When BeGeAs2 in I-42d is calculated with r2SCAN, the density is 4.86 g/cm³, the energy above competing phases is -66 meV/atom and the cohesive energy is 3.60 eV/atom.
We ran r2SCAN on HfZr5N6 in #193 and found that its bulk modulus is 260 GPa.
We ran the RPA on a reaction (on r²SCAN's orbitals, with some energies from r²SCAN) on Zr8Bi in #139 (remark: with the correction of another form of a product) and found that its energy given off on taking up H2 by the RPA is 1.89 eV per molecule.
When Mn2Fe3Al4 in I4/mmm (no spin) is calculated with r2SCAN, the calculated band gap is 0.00 eV.
We ran r2SCAN on the (0 0 1) surface of Au2RhIn in #123 and found that its surface energy is 1.06 J/m².
In the lab, MnO2 (pyrolusite, P42/mnm) shows a bulk modulus of 260 GPa (isothermal). When hollandite-type MnO2 is calculated with r²SCAN+U, the bulk modulus is 139 GPa.
When CaCoSi2 in #11 is calculated with r2SCAN, the volume is 16.4 Å³ per atom.
We ran r2SCAN on YMnGe2 in #55 and found that its volume is 19.0 Å³ per atom.
When V3O5 (P2/c) is measured, the volume is 10.24 Å³/atom (diffraction). We ran r²SCAN+U on Magnéli phase V3O5 in #13 and found that its volume is 10.3 Å³ per atom.
When the (2 0 1) surface of Rh2InSi in #62 is calculated with r2SCAN, the surface energy is 1.23 J/m².
Measurements on ScS (Fm-3m) find a density of 3.66 g/cm³ (x-ray). We ran r2SCAN on rock-salt ScS in #225 and found that its density is 3.62 g/cm³, its energy above competing phases is 16 meV/atom, its cohesive energy is 5.60 eV/atom and its states at Fermi level is 0.51 per eV per atom.
We ran PBEsol on Hf5TaOs4 in P4/mmm (compare: mixture) and found that its volume in PBEsol is 17.25 Å³ per atom and its formation energy in PBEsol is -0.495 eV per atom.